Computed values

At the PET-OMat-S (machine-learned potential) level, Co3NiSn4 [R3] shows an energy of formation of 0.03 eV/atom.
According to PBEsol, Ca2CdZnO4 [P4/mmm] has an energy of formation of -2.08 eV/atom.
According to LDA, NbSnSe4 [P-3m1] (remark: doubtful: it includes the strain energy of another functional's geometry) has an energy of formation of -0.55 eV/atom.
At the PBE+D3(BJ) level, Zn2AsI [R3m] shows an energy of formation of -0.31 eV/atom.
At the PBEsol level, WNbSi2 [Pmc2_1] (remark: doubtful: it includes the strain energy of another functional's geometry) shows an energy of formation of -0.32 eV/atom.
According to PBEsol, TiVO4 [Pmn2_1] has an energy of formation of -2.79 eV/atom.
At the r²SCAN+rVV10 level, Ge2BiSb3Te8 [Pm] shows an energy of formation of 0.02 eV/atom.
According to MACE-MPA-0 (machine-learned potential), HfVS4 [P-4m2] (remark: doubtful) has an energy of formation of -0.89 eV/atom.
At the PET-OMAD-S+D3(BJ) (machine-learned potential) level, Al4TeSeS2 [P3m1] (P3m1 configuration, 12% heteroatomic pairs) shows an energy of formation of -0.60 eV/atom.
At the r2SCAN level, CdP2 [Pa-3] shows an energy of formation of 0.15 eV/atom.
At the LDA level, Cu2Cl3 [R-3c] shows an energy of formation of -0.64 eV/atom.
At the rev-vdW-DF2 level, Pb3Ta3C4Ge2 [P3m1] shows an energy of formation of 0.69 eV/atom.
At the PET-OMAD-S (machine-learned potential) level, TiSi [Cmmm] shows an energy of formation of -0.62 eV/atom. As measured, TiSi (Pnma) has a formation enthalpy of -145 kJ/mol (direct reaction calorimetry).
According to r2SCAN, Ti2SiSn [Pmmm] (remark: doubtful: it includes the strain energy of another functional's geometry) has an energy of formation of -0.28 eV/atom.
According to PET-OMAD-S (machine-learned potential), La5In3 [P6_3/mcm] (remark: doubtful: it relaxed to a cell whose proportions differ from the given one's by over 8%) has an energy of formation of -0.39 eV/atom.
At the PBEsol level, LiBa2LaTi4O12 [I4/mmm] (remark: doubtful: it includes the strain energy of another functional's geometry) shows an energy of formation of -3.11 eV/atom.